First-principles data

| crystal | space group | system | theory | result | measured |
|---|---|---|---|---|---|
| wurtzite GaN | - | - | PW91 | volume per atom 12.1 Å^3/atom | volume 11.52 Å³/atom (diffraction) |
| InAlSb2 | P-4m2 | +2.4% uniaxial strain along [001] | DFT (PBEsol) | average transverse strain -0.793 % | - |
| Sr2RuSnO6 | I4/m | -0.8% uniaxial strain along [001] | DFT (PBEsol) | net magnetic moment μ 0.20 Bohr magnetons per atom | - |
| LiTaS3 | R3c | - | DFT (PBE) | density 4.878 g/cm³; average nearest-neighbour interatomic distance 2.383 Å; length of lattice vector a 6.308 Å; lattice parameter c 16.84 Å; average distance from the Ta site to its 3 nearest neighbors 2.345 Å | - |
| HfTiO4 | P21/m | -2.4% biaxial strain in the (010) plane | DFT (PBE) | longest Ti–X distance (X = first-shell neighbor) 1.979 Å; strain perpendicular to the (010) plane 1.322 % | - |
| Ge4SSe3 | Pm | +3.6% biaxial strain in the (001) plane, other dimensions held | DFT-LDA | calculated VBM–CBM gap 0.87 eV | GeS0.25Se0.75 (alloy, Pnma): band gap 1.27 eV (nanostructure, diffuse reflectance) |
| GaAlB2N4 | P3m1 | - | DFT (PBEsol) | length of lattice vector a 2.855 Å; lattice parameter c 18.95 Å; density 4.328 g/cm³; average nearest-neighbour interatomic distance 1.674 Å; shortest B nearest-neighbour distance 1.511 Å; longest B–X distance (X = first-shell neighbor) 1.733 Å | - |
| BaCaSb4O12 | P-31m | +1.6% biaxial strain in the (0001) plane, other dimensions held | DFT (PBEsol) | average nearest-neighbour interatomic distance 2.083 Å; shortest Sb nearest-neighbour distance 2.014 Å; longest Sb–X distance (X = first-shell neighbor) 2.030 Å | - |
| Ru5Pt3 | P-6m2 | +2% biaxial strain in the (0001) plane, other dimensions held | DFT (PBEsol) | DOS within ~0.2 eV of E_F 1.168 states/eV per atom; strain energy 24.44 meV/atom; mean biaxial stress (tension positive) 13.29 GPa | - |
| orthorhombic PtSi | Pnma | - | DFT (PBE) | DOS within ~0.2 eV of E_F 0.233 states/eV per atom | - |
| GeSi7 | P-43m | -2% uniaxial strain along [111] | MACE-MPA-0 (machine-learned potential) | lowest ω_opt(Γ) (< 0 if imaginary) 126.9 1/cm | - |
| CdZnSn2O6 | R3 | -0.75% biaxial strain in the (10-10) plane | DFT (PBEsol) | lattice parameter c 14.30 Å; density 7.016 g/cm³; average nearest-neighbour interatomic distance 2.059 Å; shortest Cd nearest-neighbour distance 2.189 Å; longest Cd–X distance (X = first-shell neighbor) 2.485 Å; strain perpendicular to the (10-10) plane 0.704 % | - |